Calculated properties

[GW (G0W0 from PBE)] rock salt ClLi: calculated minimum direct band gap = 9.170 eV; vs expt.: band gap 9.4 eV (rock salt, mostly low-temperature values)
[PBE] BaTiO3 (Amm2), +1% biaxial strain in the (001) plane: average volume per atom = 14 Å³ per atom; vs expt.: unstrained BaTiO3 (Amm2): volume 12.85 Å³/atom (diffraction)
[HSE06] N₄OSSi₄ (Cm): calculated minimum direct band gap = 6.255 eV
[PET-OMat-S (machine-learned potential)] Hf₂IrSi₈Ti₅ (Pm): modulus of rigidity (Hill average) = 79.79 GPa, polycrystalline Young's modulus (Hill) = 203.8 GPa, Poisson's ratio (Voigt–Reuss–Hill average) = 0.277, aggregate compressional wave velocity VP = 6.142 km s⁻¹, S-wave velocity of the polycrystalline material = 3.410 km s⁻¹, Debye temperature derived from elastic moduli = 455.3 K
[PBE] N₃Ti₂Zr (I4/mmm): average volume per atom = 11 Å³ per atom
[HSE06] AsMn₂PS₆, 2D slab, ε_biax = +1.5% in plane: maximum local spin moment = 4.258 μB
[PBE+D3(BJ)] Ge₂Hg₃K₂S₈ (C2): average volume per atom = 26 Å³ per atom; vs expt.: volume 25.76 Å³/atom (293 K, diffraction)
[r2SCAN] cubic antiperovskite ClNa₃O, +1% isotropic strain within the (001) plane: E_strain = 0.982 meV atom⁻¹, mean biaxial stress (tension positive) = 0.865 GPa
[PBE0@PBE] BiSbTe3, sheet: calculated electronic band gap = 1.7 eV
[PET-OMAD-S (machine-learned potential)] SiTe₆W₆Zn (P-6): lowest q = 0 optical phonon frequency ν_opt (minus sign if imaginary) = -120.1 cm-1
[PBE] La2BiInO6 (P-6m2): CBM effective mass = 0.70 m₀
[PBE] Ca₂O₆SiTi (Fm-3m), uniaxial [001] strain of +2.4%: calculated electronic band gap = 2.3 eV
[PBE+U] EuFe₂Ga₆Pt₄ (Immm): average volume per atom = 16 Å³ per atom
[PBEsol] Mo₃N₄W (P3m1), P3m1-ordered, unlike-pair fraction 12% (remark: doubtful: it includes the strain energy of another functional's geometry): total-energy difference E − E(ordered P-6m2) = -18.49 meV atom⁻¹
[PBE] CoNi₄Si₁₀ (Immm), uniaxial [001] strain of +3%: density of states N(E) averaged over approximately EF ± 0.4 eV = 0.243 states/eV per atom, E_strain = 5.528 meV atom⁻¹, axial stress under uniaxial loading (tensile positive) = 4.747 GPa
[PBE0@PBE] InTaO4 (Cmmm), +1% biaxial strain in the (100) plane: calculated minimum direct band gap = 5.003 eV
[PW91] Zr2CoAuSn2 (R3m): CBM effective mass = 1.16 m₀
[rev-vdW-DF2] C₂Ge₂Si₃Zr (P3m1): average volume per atom = 16 Å³ per atom
[r2SCAN] W (P6₃/mmc) (remark: doubtful): average vF = 5.477 10⁵ m/s
[PBEsol] CoMo₂Ni (P3m1): density of states N(E) averaged over approximately EF ± 0.2 eV = 0.984 states/eV per atom, average vF = 3.066 10⁵ m/s, degree of spin polarisation around EF = -10.28 %, maximum local spin moment = 0.705 μB
[PBE] Ag₄O₄SnSr (C2): mass density = 6.373 g/cm³, mean distance to the closest neighbouring atom = 2.138 Å, lattice parameter a = 8.873 Å, unit-cell edge length b = 8.878 Å, lattice parameter c = 6.292 Å, conventional unit cell angle β = 132.5 deg
[r2SCAN] BiCa₂NbO₆ (I4/m): harmonic mean of the directional hole effective masses = 0.448 m₀
[PBE] MoO₁₂Te₃ (P4/m): mass density = 5.209 g/cm³, mean distance to the closest neighbouring atom = 1.916 Å, lattice parameter a = 5.287 Å, lattice parameter c = 7.649 Å, average Te-site bond length (5 nearest neighbors) = 1.927 Å
[RPBE] GeMg₂O₆Ti (R3) (remark: doubtful: it includes the strain energy of another functional's geometry): formation energy from the elements = -2.3 eV atom⁻¹
[PBE+D3] Zn4SnSiO8 (F-43m): formation energy from the elements = -1.7 eV atom⁻¹
[PBE0@PBE] GeO₈Si₂Sn (Pm), uniaxial [001] strain of +1.6%: calculated minimum direct band gap = 4.976 eV
[LDA] Br₃Cd₂Cl₃Cs₂ (R-3m): average volume per atom = 29 Å³ per atom
[rVV10] BFeN₂ (P-6m2): lowest q = 0 optical phonon frequency ν_opt (minus sign if imaginary) = -430.6 cm-1
[SevenNet-l3i5 (machine-learned potential)] AgPd₂Sn (R3m): lowest q = 0 optical phonon frequency ν_opt (minus sign if imaginary) = 38.67 cm-1
[PBE] BN₄ScY₂ (Pmm2) (remark: doubtful: the gap is so narrow that the bands may be inverted): CBM effective mass = 0.52 m₀
[PET-OMat-S (machine-learned potential)] Cl₂GdP₂Ta (R-3m): average volume per atom = 22 Å³ per atom
[WC] Co₆NbTa (P-6m2) (remark: doubtful: it includes the strain energy of another functional's geometry): formation energy from the elements = -0.3 eV atom⁻¹